DFT results

According to optB88-vdW, LiBaB9O15 in R-3c, no. 167 has a formation energy per atom of -2.7 eV/atom.
At the r²SCAN+rVV10, corrected for spin-orbit coupling level, Ag8SnSe6 in Pmn21 (remark: it relaxed far from the starting structure) shows a formation energy per atom of -0.2 eV/atom. When Ag8SnSe6 (Pmn21) is measured, the formation enthalpy is -320.4 kJ/mol (EMF with Ag4RbI5 solid electrolyte).
According to optB86b-vdW, EuIrGe3 in I4mm, no. 107 has a formation energy per atom of -0.6 eV/atom.
According to HSEsol, D019 Mg3Cd has a formation energy per atom of -0.1 eV/atom. Experimentally, Mg3Cd (P63/mmc) has a formation enthalpy of -22 kJ/mol for Mg3Cd, or -0.058 eV/atom (D019).
According to revPBE, cubic Hf3N4 in I-43d has a formation energy per atom of -1.3 eV/atom.
At the BLYP level, InPS4 in I-4, no. 82 shows a formation energy per atom of -0.4 eV/atom.
According to r²SCAN0, Sr2InNbO6 in P21/c, no. 14 has a formation energy per atom of -2.9 eV/atom.
According to PBE+D3, kagome Fe3Sn2 has a formation energy per atom of 0.0 eV/atom.
At the vdW-DF3-opt2 level, EuCd2P2 in P-3m1, no. 164 shows a formation energy per atom of -0.6 eV/atom.
At the r²SCAN+rVV10, corrected for spin-orbit coupling level, ThOTe in P4/nmm, no. 129 shows a formation energy per atom of -2.9 eV/atom.
At the PBE0 level, BiTeCl in P63mc shows a formation energy per atom of -0.6 eV/atom. Experiment gives it a formation enthalpy of -165 kJ/mol (give or take 0.023, at 298 K, from vapour pressures).
At the r2SCAN level, CdI2-type MgI2 shows a formation energy per atom of -1.2 eV/atom. Experiment gives it a formation enthalpy of -366.9 kJ/mol (hexagonal, 298 K).
According to LAK, CrB-type YSi has a formation energy per atom of -0.8 eV/atom. In the lab, it shows a formation enthalpy of -135 kJ/mol (298 K).
According to revPBE+D3, orthorhombic BaBr2 has a formation energy per atom of -2.3 eV/atom. In the lab, it shows a formation enthalpy of -2.608 eV/atom (298 K).
According to rVV10, orthorhombic CsPbBr3 in Pnma (remark: it relaxed far from the starting structure) has a formation energy per atom of -1.3 eV/atom.
At the BLYP level, CaCl2-type CaBr2 shows a formation energy per atom of -2.2 eV/atom. In experiments on it, the formation enthalpy is -683 kJ/mol (CaCl2 type).
According to BEEF-vdW, CeRu4P12 in Im-3, no. 204 has a formation energy per atom of -0.7 eV/atom.
At the revTPSS level, CsCl-type TiRu shows a formation energy per atom of -0.8 eV/atom. As measured, it has a formation enthalpy of -154 kJ/mol (calorimetry).
According to vdW-DF3-opt2, Li2GeO3 in Cmc21, no. 36 has a formation energy per atom of -2.1 eV/atom.
According to r²SCANh, LuNi2B2C in I4/mmm, no. 139 has a formation energy per atom of -0.5 eV/atom.
At the r2SCAN level, Na2Ta4O11 in R-3c, no. 167 shows a formation energy per atom of -3.0 eV/atom.
According to r²SCAN+D4, Cs2SnP2Se6 in P21/c, no. 14 has a formation energy per atom of -0.7 eV/atom.
At the PET-OMATPES (a learned potential that was trained on r²SCAN), at its own relaxed structure and not DFT's level, paraguanajuatite (Bi2Se3) shows a formation energy per atom of -0.4 eV/atom. In experiments on it, the formation enthalpy is -139.6 kJ/mol, or -0.2894 eV/atom (powder, 298 K, EMF of concentration cells).
At the vdW-DF3-opt2 level, CdP4 in P21/c, no. 14 shows a formation energy per atom of -0.1 eV/atom.
At the r²SCAN+D3 level, CuAl2-type FeGe2 shows a formation energy per atom of 0.1 eV/atom.
According to HSE06, Ru2TiSi in Fm-3m has a formation energy per atom of -1.2 eV/atom.
At the AM05 level, CuP2 in P21/c, no. 14 shows a formation energy per atom of -0.2 eV/atom. In experiments on it, the formation enthalpy is -29 kcal/mol, or -0.419 eV/atom (298 K).
According to r²SCAN+rVV10, In4(P2S6)3 in P21/c, no. 14 has a formation energy per atom of -0.5 eV/atom.
At the vdW-DF2 level, K2Si2O5 in Cc, no. 9 shows a formation energy per atom of -2.7 eV/atom. In experiments on K2Si2O5 (Cc), the formation enthalpy is -2508.7 kJ/mol (monoclinic, 298 K).
At the r²SCAN0 level, double perovskite Sr2YTaO6 shows a formation energy per atom of -3.5 eV/atom.
According to SCAN, Ba3Tb2P4S16 in Pbcn, no. 60 has a formation energy per atom of -1.4 eV/atom.
At the BEEF-vdW level, Sr2Si5N8 in Pmn21, no. 31 shows a formation energy per atom of -1.2 eV/atom.